Calculated properties

When ZnCd₂SSe₂ (P3m1) is calculated with GGA-PBEsol, the atomic volume is 20.0 Å3/atom. We ran r2SCAN+D3(BJ) on Y2Rh2In (Immm) and found that its atomic volume is 20.9 Å3/atom. When HfZr2NbN4 (P3m1) is calculated with r²SCAN, the atomic volume is 11.6 Å3/atom. When Co₂Sn₃Pb (Fmm2) (2 GPa) is calculated with PET-OMat-S (machine-learned potential), the atomic volume is 18.8 Å3/atom. When VTaGe₄ (C2/m) is calculated with PET-OMAD-S (machine-learned potential), the atomic volume is 15.1 Å3/atom. We ran SevenNet-l3i5 (machine-learned potential) on CaAg₂SnTe₄ (I-42m) and found that its atomic volume is 36.5 Å3/atom. We ran r²SCAN on Mg₆Ga₃Si₂Ge (C2) ((001) plane strained biaxially by -2.4%) and found that its atomic volume is 18.8 Å3/atom. When LuCuSe₂ (R-3m) is calculated with optPBE-vdW, the atomic volume is 28.3 Å3/atom. When Y2InAlN4 (P3m1) is calculated with GGA-PBEsol, the atomic volume is 15.4 Å3/atom. When yttrium digermanate (C2/m) is calculated with mBEEF, the atomic volume is 14.1 Å3/atom. Experimentally, Y2Ge2O7 (P43212) has a volume of 13.01 Å³/atom (295 K, diffraction). We ran r²SCAN on Ta6PdSb (Pm-3) and found that its atomic volume is 17.8 Å3/atom. When NaScSe₂ (R3m) is calculated with LDA, the atomic volume is 22.1 Å3/atom. When SrCa2Ga4 (Immm) (+2.4% biaxial strain in the (001) plane) is calculated with r²SCAN, the atomic volume is 26.9 Å3/atom. When BiSbS₂Te (P2/m) is calculated with optB86b-vdW, the atomic volume is 27.9 Å3/atom. We ran BEEF-vdW on Au₂Cu (C2/m) and found that its atomic volume is 16.6 Å3/atom. When CaAsN (P2₁/m) is calculated with r²SCAN, the atomic volume is 18.5 Å3/atom. When ordered BaCdZn₀.₅Hg₀.₅Cu₂ (C222) is calculated with GGA-PBEsol, the atomic volume is 21.5 Å3/atom. We ran SG4 on Ga₆AlAsSb₆ (Imm2) (under uniaxial strain of -0.5% in the [100] direction) and found that its atomic volume is 27.5 Å3/atom. We ran PET-OMAD-S (machine-learned potential) on ordered Si₀.₅Ge₀.₂₅Sn₀.₂₅ (Cm) and found that its atomic volume is 19.1 Å3/atom. We ran GGA-PBEsol on K₂NaZnF₆ (Fm-3m) and found that its atomic volume is 14.3 Å3/atom. We ran r²SCAN on Rb₂NaCaF₆ (Fm-3m) (6 GPa) and found that its atomic volume is 15.4 Å3/atom. When ordered Cd₀.₂₅Hg₀.₃₇₅Zn₀.₃₇₅Se (P3m1) is calculated with Stillinger-Weber (force field), the atomic volume is 25.8 Å3/atom. We ran r²SCAN on W2Si (I4/mcm) and found that its atomic volume is 14.4 Å3/atom. We ran PET-MAD-S 1.6+D3(BJ) (machine-learned potential) on HgCd₅S₄Te₂ (R3) and found that its atomic volume is 28.0 Å3/atom. We ran r²SCAN on Ca₂Cu (I4/mmm) and found that its atomic volume is 28.4 Å3/atom. When SnGe₄C (I-4m2) (3 GPa) is calculated with GGA-PBEsol, the atomic volume is 19.7 Å3/atom. When AlIn₂As₃ (P6₃22) is calculated with r²SCAN, the atomic volume is 21.7 Å3/atom. When Zr₂InN MAX phase ((11-20) plane strained biaxially by +2%) is calculated with PET-OMAD-S (machine-learned potential), the atomic volume is 17.5 Å3/atom. When TiMo (I4/mmm) is calculated with GGA-PBEsol, the atomic volume is 15.5 Å3/atom. We ran GGA-PBEsol on Ti4Bi2Sb5As (Amm2) (+2.4% biaxial strain in the (010) plane) and found that its atomic volume is 21.7 Å3/atom. When Ba₂SeH₂ (P-3m1) (8 GPa) is calculated with mBEEF, the atomic volume is 23.3 Å3/atom. We ran SevenNet-0 (machine-learned potential) on Pb₃Sn₂S₃Se₂ (R3m) (1 GPa) and found that its atomic volume is 26.9 Å3/atom.